{"compound": "RhCu4Al5", "space_group": "P4/mmm", "method": "PET-OMat-S (machine-learned potential)", "c11 [GPa]": 127.0, "c12 [GPa]": 130.4, "c13 [GPa]": 122.9, "c33 [GPa]": 169.2, "c44 [GPa]": 78.11}
{"compound": "CaMg₇O₈", "space_group": "P3m1", "method": "HSE06 hybrid DFT", "calculated bandgap [eV]": 5.02}
{"compound": "Sr₂LaNbO₆", "space_group": "I4/m", "method": "SevenNet-l3i5 (machine-learned potential)", "remark": "without LO-TO splitting", "top zone-centre optical mode [cm⁻¹]": 743}
{"compound": "SrPbSeO₆", "space_group": "P312", "method": "PET-OMat-S (machine-learned potential)", "c44 [GPa]": 34.53, "VRH Poisson's ratio": 0.291, "polycrystalline longitudinal elastic wave velocity vl [km s⁻¹]": 4.840, "S-wave velocity of the polycrystalline material [km s⁻¹]": 2.629, "θD from the mean sound velocity [K]": 354.8}
{"compound": "YNi₆P₄", "space_group": "P6̄m2", "method": "r2SCAN meta-GGA", "density ρ [g/cc]": 6.994, "average nearest-neighbor distance [Å]": 2.315, "cell parameter a [Å]": 6.564, "cell parameter along the c axis [Å]": 3.595, "average distance from the Y site to its 12 nearest neighbors [Å]": 2.865}
{"compound": "half-Heusler TaIrGe", "system": "+2% equibiaxial strain in (110)", "method": "PET-MAD-S 1.6 (machine-learned potential)", "strain energy per atom [meV atom⁻¹]": 14.30, "average in-plane stress (tensile positive) [GPa]": 6.144}
{"compound": "MgYPdAu", "space_group": "F4̄3m", "method": "HSE06 hybrid DFT", "mean density of states in a window of roughly ±0.2 eV centred on EF [states/eV per atom]": 0.480, "mean Fermi speed [10⁵ m/s]": 8.386}
{"compound": "TiBr₃", "space_group": "R3̄", "method": "r2SCAN+D3(BJ)", "density ρ [g/cc]": 4.254, "average nearest-neighbor distance [Å]": 2.575, "cell parameter a [Å]": 6.465, "cell parameter along the c axis [Å]": 18.61, "average distance between Ti and its 6 nearest neighbours [Å]": 2.576, "lab value": "density = 4.24 g/cm³ (rhombohedral, X-ray diffraction), a = 6.47 Å (BiI3 type)"}
{"compound": "ZnHg5Se4Te2", "space_group": "P3m1", "method": "PET-OMAD-S (machine-learned potential)", "c44 [GPa]": 11.86, "VRH Poisson's ratio": 0.371, "polycrystalline longitudinal elastic wave velocity vl [km s⁻¹]": 2.898, "S-wave velocity of the polycrystalline material [km s⁻¹]": 1.313, "θD from the mean sound velocity [K]": 142.5}
{"compound": "Li₂Be₂PAs", "space_group": "P6̄m2", "method": "N12", "harmonic mean of the directional hole effective masses [mₑ]": 0.373, "arithmetic mean of the Voigt and Reuss shear moduli [GPa]": 45.90, "VRH Young's modulus [GPa]": 107.8, "c11 [GPa]": 221.2, "c12 [GPa]": 53.40}
{"compound": "LiSr₂LaSe₄", "space_group": "P2/m", "method": "DFT (PBEsol)", "K0 [GPa]": 45}
{"compound": "V₂CSi", "space_group": "Pmn2₁", "method": "r2SCAN+SOC", "calculated bandgap [eV]": 0.00}
{"compound": "TiMo₃Si₂", "space_group": "Fmm2", "method": "r2SCAN meta-GGA", "average distance between Mo and its 15 nearest neighbours [Å]": 2.922}
{"compound": "Hf₃VN₄", "space_group": "P6̄m2", "system": "constrained to the Hf₃NbN₄ lattice", "method": "r2SCAN meta-GGA", "intrinsic resistivity at 300 K [μΩ cm]": 129.6}
{"compound": "LaYO₃", "space_group": "P3̄m1", "method": "AM05", "calculated bandgap [eV]": 3.97}
{"compound": "Sr₂IrCu", "space_group": "R3m", "method": "SCAN+rVV10", "mean density of states in a window of roughly ±0.2 eV centred on EF [states/eV per atom]": 0.552, "mean Fermi speed [10⁵ m/s]": 2.553}
{"compound": "MgAs₂O₆", "space_group": "P3̄1m", "method": "HSE06 hybrid DFT", "calculated bandgap [eV]": 5.22}
{"compound": "Sb₂S₂Te", "space_group": "R3̄m", "system": "+1.5% equibiaxial strain in (0001)", "method": "r2SCAN+D3(BJ)", "atomic volume [Å3/atom]": 27.1}
{"compound": "Cr₃N₂", "space_group": "R3̄m", "method": "PET-OMat-S (machine-learned potential)", "c44 [GPa]": 13.75, "VRH Poisson's ratio": 0.435, "polycrystalline longitudinal elastic wave velocity vl [km s⁻¹]": 5.050, "S-wave velocity of the polycrystalline material [km s⁻¹]": 1.716, "θD from the mean sound velocity [K]": 274.5}
{"compound": "KIBr₂", "space_group": "P6₃/mmc", "method": "DFT (PBEsol)", "static dielectric constant": 6.0}
{"compound": "wurtzite CdS", "space_group": "P63mc", "system": "+1% uniaxial strain along [1-100]", "method": "DFT (PBEsol)", "atomic volume [Å3/atom]": 24.9, "lab value": "unstrained CdS (P63mc): volume = 25.12 Å³/atom (diffraction)"}
{"compound": "CdAlSbS", "space_group": "R3m", "method": "DFT (PBEsol)", "c33 [GPa]": 100.7, "c44 [GPa]": 19.78, "VRH Poisson's ratio": 0.312, "polycrystalline longitudinal elastic wave velocity vl [km s⁻¹]": 4.363, "S-wave velocity of the polycrystalline material [km s⁻¹]": 2.280, "θD from the mean sound velocity [K]": 253.4}
{"compound": "Rb₂SeCl₄I₂", "space_group": "I4/mmm", "method": "r2SCAN meta-GGA", "average electron effective mass [mₑ]": 0.37}
{"compound": "V₄Si₃GeS₄", "space_group": "I4̄2m", "method": "rev-vdW-DF2", "remark": "doubtful: it includes the strain energy of another functional's geometry", "heat of formation [eV per atom]": -0.56}
{"compound": "Co₃In₂B₂", "space_group": "Cmmm", "method": "PET-OMat-S (machine-learned potential)", "arithmetic mean of the Voigt and Reuss shear moduli [GPa]": 56.29, "VRH Young's modulus [GPa]": 150.0, "VRH Poisson's ratio": 0.332, "polycrystalline longitudinal elastic wave velocity vl [km s⁻¹]": 5.115, "S-wave velocity of the polycrystalline material [km s⁻¹]": 2.563, "θD from the mean sound velocity [K]": 375.4}
{"compound": "CaMg₂Sb₂O₈", "space_group": "P3̄", "method": "DFT (PBEsol)", "remark": "without LO-TO splitting", "top zone-centre optical mode [cm⁻¹]": 907}
{"compound": "BaSrHf₂O₆", "space_group": "R3", "method": "r2SCAN meta-GGA", "static dielectric constant": 13.1}
{"compound": "BaSrSbF", "space_group": "P4/nmm", "method": "r2SCAN meta-GGA", "remark": "without LO-TO splitting", "top zone-centre optical mode [cm⁻¹]": 213}
{"compound": "chalcopyrite CuGaS₂", "system": "+1.5% equibiaxial strain in (001)", "method": "PET-MAD-S 1.6 (machine-learned potential)", "remark": "without LO-TO splitting", "top zone-centre optical mode [cm⁻¹]": 341, "lab value": "unstrained CuGaS2 (chalcopyrite, I-42d): highest zone-centre phonon = 372 cm⁻¹ (Raman spectroscopy)"}
{"compound": "BaCu₂Al₃", "space_group": "P6/mmm", "method": "r2SCAN meta-GGA", "heat of formation [eV per atom]": -0.24}
{"compound": "HgGa₂S₂Se₂", "space_group": "C2", "system": "at 1 GPa", "method": "r2SCAN meta-GGA", "lowest Γ-point phonon frequency excluding acoustic modes (imaginary reported as negative) [cm⁻¹]": 47.73, "direction-averaged optical dielectric constant": 6.833, "polarization-averaged long-wavelength refractive index": 2.614}
{"compound": "Ni₃Si", "space_group": "Pm3̄m", "system": "uniaxially strained by +2% along [110], zero transverse strain", "method": "GFN1-xTB (tight binding)", "strain energy per atom [meV atom⁻¹]": 2.061, "uniaxial tensile stress (negative in compression) [GPa]": 1.372}